Computed values

We ran optB88-vdW+SOC on Zr2VFe3 (space group R-3m) (at 8 GPa) and found that its net magnetization is 0.39 μ_B/atom.
When AlB2-type MnB2 (+2.25% shear strain between [0001] and [11-20]) is calculated with optB88-vdW, the net magnetization is 0.00 μ_B/atom. When unstrained MnB2 (P6/mmm) is measured, the saturation moment per atom is 0.19 μB (per Mn atom, corrected for Mn3B4 impurity).
We ran hybrid DFT (HSE06) on MgCdHgMnO4 (space group Cm) (on the lattice of MgCdHgZnO4) and found that its net magnetization is 0.62 μ_B/atom.
We ran hybrid DFT (HSE06) on MnCoTe (space group F-43m) (-3% uniaxial strain along [111]) and found that its net magnetization is 1.34 μ_B/atom.
We ran optB86b-vdW on Sc2VPd3 (space group P2/m) and found that its net magnetization is 0.49 μ_B/atom.
We ran DFT (r2SCAN) on Cr10MnCu (space group C2/m) (remark: doubtful) and found that its net magnetization is 0.33 μ_B/atom.
We ran HSEsol on BaMnSi (space group P4/nmm) and found that its net magnetization is 1.41 μ_B/atom.
When HfAl2Mn3 (space group P4/mmm) is calculated with HISS, the net magnetization is 1.88 μ_B/atom.
We ran DFT (LDA) on RhNiCuSn (space group F-43m) (on the lattice of RhNiCuGa) (remark: doubtful) and found that its net magnetization is 0.00 μ_B/atom.
We ran hybrid DFT (HSE06) on L12 Fe3Pt (-3% biaxial strain in the (111) plane) and found that its net magnetization is 2.45 μ_B/atom. As measured, unstrained Fe3Pt (Cu3Au (L1_2) type, ordered, Pm-3m) has a saturation moment per atom of 2.2 μB (extrapolated to 0 K, magnetization).
When Cu2CrScO4 (space group C2/m) is calculated with DFT (r2SCAN), the net magnetization is 0.00 μ_B/atom.
We ran r2SCAN+rVV10 on CoPt8 (space group I4/mmm) (-0.75% biaxial strain in the (001) plane) and found that its net magnetization is 0.45 μ_B/atom.
We ran optB88-vdW on τ-MnAl (space group P4/mmm) and found that its net magnetization is 1.17 μ_B/atom.
When TiCoGe (space group P-62m) (+1.2% biaxial strain in the (0001) plane) is calculated with DFT (PBEsol), the net magnetization is 0.12 μ_B/atom.
We ran DFT (PBEsol) on CsCoO2 (space group P4/nmm) (remark: not the ground state; doubtful: it relaxed to a cell whose proportions differ from the given one's by over 8%) and found that its net magnetization is 0.98 μ_B/atom.
When PdNi (space group Pm-3m) is calculated with WC, the net magnetization is 0.48 μ_B/atom.
We ran OFR2 on CuNi2Co3 (space group P4/mmm) (on the lattice of PtNi2Co3) and found that its net magnetization is 1.13 μ_B/atom.
When M'-type GdTaO4 (+2% biaxial strain in the (001) plane, other dimensions held) is calculated with TASK, the net magnetization is 1.17 μ_B/atom. In experiments on unstrained GdTaO4 (C2/c), the saturation moment per atom is 1.147 μB (powder, saturating magnetisation at 2 K and 9 T).
When L12 FePt3 (+1.6% biaxial strain in the (001) plane, other dimensions held) is calculated with WC (remark: not the ground state), the net magnetization is 1.08 μ_B/atom. As measured, unstrained FePt3 (disordered fcc, Fm-3m) has a saturation moment per atom of 1 μB (disordered by cold working, low temperature).
When NaCoF6 (space group R-3) is calculated with r2SCAN+rVV10, the net magnetization is 0.25 μ_B/atom.
When MgMn3OTe3 (space group C2) is calculated with PBEsol+SOC, the net magnetization is 0.00 μ_B/atom.
We ran optB86b-vdW on Fe5NiGa2 (space group I4/mmm) (-3% biaxial strain in the (100) plane, other dimensions held) and found that its net magnetization is 1.42 μ_B/atom.
We ran revTPSS on Co2Si (space group P-62m) and found that its net magnetization is 0.61 μ_B/atom.
When Zr6Cr3Ir2Au (space group Cmmm) is calculated with DFT (PBEsol), the net magnetization is 0.15 μ_B/atom.
We ran mBEEF on CsCl-type MnPd (remark: not the ground state) and found that its net magnetization is 2.33 μ_B/atom.
When CrFeCoGe (space group F-43m) is calculated with DFT (r2SCAN) (remark: doubtful: the cells may be in different spin or electronic states, so their differences needn't come from the stated change), the net magnetization is 1.65 μ_B/atom. In the lab, it shows a saturation moment per atom of 0.7625 μB (polycrystal, 1.8 K, VSM).
We ran DFT (r2SCAN) on Co9AlGa2 (space group Immm) and found that its net magnetization is 1.24 μ_B/atom.
We ran hybrid DFT (HSE06) on LaMn2Ge2N (space group Cmmm) (+1% biaxial strain in the (001) plane) (remark: doubtful: this method may have relaxed the cell to another structure than the given one) and found that its net magnetization is 0.11 μ_B/atom.
We ran hybrid DFT (HSE06) on Nb2IrCo3 (space group R-3m) (on the lattice of Zr2IrCo3) and found that its net magnetization is 1.04 μ_B/atom.
We ran TASK on TaV2MoO6 (space group R3) (at 5 GPa) (remark: doubtful) and found that its net magnetization is 0.30 μ_B/atom.
When HfV2S3Se3 (space group P3m1) is calculated with EV93, the net magnetization is 0.23 μ_B/atom.
We ran DFT (PBEsol) on Ti2MoNi (space group Fm-3m) (on the lattice of Ti2MoAl) and found that its net magnetization is 0.00 μ_B/atom.